Computed values

distorted infinite-layer CaFeO2 was studied in HSE06, where its highest Fe on-site moment magnitude within atom-centered spheres equals 3.37 μB. monoclinic La3NiPd (space group C2/m, No. 12) was studied in r2SCAN, where its formation energy from the elements equals -0.43 eV/atom. Within r2SCAN, U2IrC2 (space group I4/mmm) is found to have a plasma frequency of 2.82 eV, a Fermi-surface rms average of vF of 2.66 ×10⁵ m/s, a ρ0λ product of 20.4 ×10⁻¹⁶ Ω m², a smallest principal plasma frequency of 1.70 eV, a maximum plasma frequency of 3.24 eV and a ρλ product along the best axis of 17.2 ×10⁻¹⁶ Ω m². Within r2SCAN, monoclinic PdPtGa2 (space group P21, No. 4) is found to have a CIE 1976 lightness of 79, an a* (CIELAB colour) of -4, a colour coordinate b* of 2 and a C* (CIELAB color) of 5. Within r2SCAN+U+rVV10, rhombohedral Cs3K3MnCl8 (space group R-3m, No. 166) is found to have a hull distance of 59 meV atom⁻¹ and a ρ of 2.66 g cm⁻³. HfCo6Si4 (space group P-6m2) was studied in r2SCAN, where its magnetization M equals 0.00 μ_B/atom. α-platinum(IV) iodide was studied in r2SCAN+rVV10, where its formation energy from the elements equals -0.17 eV/atom. Experimentally, PtI4 (phase not stated) has a formation enthalpy of -72.8 kJ/mol (298 K). Within r2SCAN+U, monoclinic NaV3O7 (space group C2, No. 5) is found to have a mean Bader effective charge QB of Na of 0.90 e, a mean Bader effective charge QB of V of 2.22 e and a mean Bader effective charge QB of O of -1.08 e. Within HSE06, LaCoGeSi2 (space group I4mm) is found to have a theoretical band gap Eg of 0.00 eV. orthorhombic AuInTe2 (space group Pbcn, No. 60) was studied in r2SCAN + spin-orbit coupling, where its spin splitting ΔEVB equals 0.00 meV, its linear spin-splitting coefficient for holes equals 0.00 eV Å, its conduction-electron spin splitting equals 0.00 meV and its spin-splitting parameter α of the conduction band equals 0.00 eV Å. triclinic BiMn2SnO6 (space group P1, No. 1) was studied in r2SCAN+U, where its hole mass 17° off [1−10] equals 5.7 mₑ, its hole mass 9° off [11−1] equals 8.0 mₑ and its mh* (12° from c) equals 13 mₑ. tetragonal Zr12ZnIn3 (space group P4/mmm, No. 123) was studied in r2SCAN, where its atomic volume equals 21.8 Å3/atom. tetragonal Sc2TiN3 (space group I4/mmm, No. 139) was studied in r2SCAN, where its density of states at the Fermi energy equals 0.23 per eV per atom. WMoTe2Se2 (space group P-6m2) was studied in r2SCAN+rVV10 shifted to the HSE06 gap, where its index of refraction at 589 nm for light polarized perpendicular to the c-axis equals 4.48 and its refractive index for 589 nm light polarised parallel to the c-axis equals 3.65. SrAu4Si2 (space group Cmmm) was studied in r2SCAN, where its Sr 4d projected DOS at the Fermi level (states/eV per Sr atom) equals 0.49, its Au 5d projected DOS at the Fermi level (states/eV per Au atom) equals 0.089 and its Si 3p projected DOS at the Fermi level (states/eV per Si atom) equals 0.37. LiYbO2 (space group I41/amd) was studied in r2SCAN, where its ytterbium 5d occupation number per atom equals 1.3, its centre of gravity of the occupied Yb 5d states with respect to the top of the valence band equals -3.46 eV, its ytterbium 4f occupation number per atom equals 13, its centre of gravity of the occupied Yb 4f states with respect to the top of the valence band equals -1.63 eV, its oxygen 2p occupation number per atom equals 5.0 and its centre of gravity of the occupied O 2p states with respect to the top of the valence band equals -2.83 eV. cubic La6Sn2ON (space group Fm-3m, No. 225) was studied in r2SCAN+rVV10, where its electric field gradient (EFG) Vzz at lanthanum nuclei equals -19.7 ×10²¹ V/m², its ηQ(La) equals 0.00, its absolute value of eQV_zz/h at the lanthanum nucleus equals 98.2 MHz, its position of the highest-frequency peak in the lanthanum NQR spectrum equals 21.0 MHz, its electric field gradient (EFG) Vzz at tin nuclei equals 0.00 ×10²¹ V/m² and its electric field gradient (EFG) Vzz at oxygen nuclei equals 0.00 ×10²¹ V/m². monoclinic BaBi2O4 (space group C2/m, No. 12) was studied in r2SCAN+rVV10, where its second-order elastic constant C46 equals 2.4 GPa. Within r2SCAN, orthorhombic LaFeSi2 (space group Cmcm, No. 63) is found to have a mean Bader effective charge QB of La of 1.45 e, a mean Bader effective charge QB of Fe of -0.09 e and a mean Bader effective charge QB of Si of -0.68 e. hexagonal Y3RhIn5 (space group P-62m, No. 189) was studied in r2SCAN, where its plasma frequency equals 3.09 eV, its Fermi-surface rms average of vF equals 5.40 ×10⁵ m/s, its ρ0λ product equals 28.6 ×10⁻¹⁶ Ω m², its smallest principal plasma frequency equals 2.82 eV, its maximum plasma frequency equals 3.22 eV and its ρλ product along the best axis equals 27.8 ×10⁻¹⁶ Ω m². Within r2SCAN, monoclinic Zr6P2N (space group C2/m, No. 12) is found to have a plasma frequency of 2.89 eV, a Fermi-surface rms average of vF of 3.27 ×10⁵ m/s, a ρ0λ product of 20.2 ×10⁻¹⁶ Ω m², a smallest principal plasma frequency of 2.06 eV, a maximum plasma frequency of 3.65 eV and a ρλ product along the best axis of 12.8 ×10⁻¹⁶ Ω m². Within r2SCAN, tetragonal GdTl (space group P4/mmm, No. 123) is found to have a ⟨V_Bader⟩(Gd) of 21.3 Å3 and a ⟨V_Bader⟩(Tl) of 33.5 Å3. Sr2IrP (space group P21/m) was studied in r2SCAN+rVV10, where its interband ε2 at 0.5 eV equals 22, its interband ε2 at 0.75 eV equals 14, its interband ε2 at 1 eV equals 12, its interband ε2 at 1.25 eV equals 14, its interband ε2 at 1.5 eV equals 11 and its interband ε2 at 2 eV equals 9.9. tetragonal Fe3Sn (space group I4/mmm, No. 139) was studied in r2SCAN, where its magnetization M equals 1.97 μ_B/atom. Measurements on Fe3Sn (P63/mmc) find a saturation moment per atom of 1.7 μB (single crystal, 2 K, SQUID magnetometry). Within r2SCAN+U, monoclinic LuVF6 (space group C2/m, No. 12) is found to have a lutetium 5d occupation number per atom of 0.9, a centre of gravity of the occupied Lu 5d states with respect to the top of the valence band of -5.30 eV, a lutetium 4f occupation number per atom of 14, a centre of gravity of the occupied Lu 4f states with respect to the top of the valence band of -2.90 eV, a vanadium 3d occupation number per atom of 2.9 and a centre of gravity of the occupied V 3d states with respect to the top of the valence band of -2.35 eV. hexagonal Ba3FeN3 (space group P63/m, No. 176) was studied in r2SCAN, where its barium 5p occupation number per atom equals 6.0, its centre of gravity of the occupied Ba 5p states with respect to the top of the valence band equals -13.73 eV, its iron 3d occupation number per atom equals 6.2, its centre of gravity of the occupied Fe 3d states with respect to the top of the valence band equals -3.74 eV, its nitrogen 2p occupation number per atom equals 4.4 and its centre of gravity of the occupied N 2p states with respect to the top of the valence band equals -3.35 eV. orthorhombic YNiPt (space group Imma, No. 74) was studied in r2SCAN, where its modulus of elasticity in shear equals 66.6 GPa, its Young's modulus of elasticity equals 175 GPa, its Poisson ratio (ν) equals 0.31, its ρ equals 11.3 g cm⁻³, its bulk modulus (K) equals 155 GPa and its elastic anisotropy index Aᵁ equals 0.25. tetragonal La2MgAu3Zn4 (space group P-4m2, No. 115) was studied in r2SCAN, where its zinc 3d occupation number per atom equals 10 and its EF-referenced center of mass of the occupied Zn 3d partial DOS equals -7.48 eV. monoclinic CaNi3(P2O7)2 (space group P21/c, No. 14) was studied in r2SCAN+U, where its magnetization M equals 0.00 μ_B/atom. tetragonal BaMn2(PO4)2 (space group I41/acd, No. 142) was studied in r2SCAN+U, where its in-plane (ab) electron effective mass equals 0.77 mₑ and its electron effective mass along [001] equals 0.70 mₑ. triclinic Ag5Pd2F12 (space group P-1, No. 2) was studied in HSE06, where its theoretical band gap Eg equals 1.82 eV. KNa5Be8O11 (space group P-1) was studied in r2SCAN, where its potassium 3p occupation number per atom equals 5.9, its centre of gravity of the occupied K 3p states with respect to the top of the valence band equals -11.95 eV, its oxygen 2p occupation number per atom equals 5.1 and its centre of gravity of the occupied O 2p states with respect to the top of the valence band equals -1.93 eV.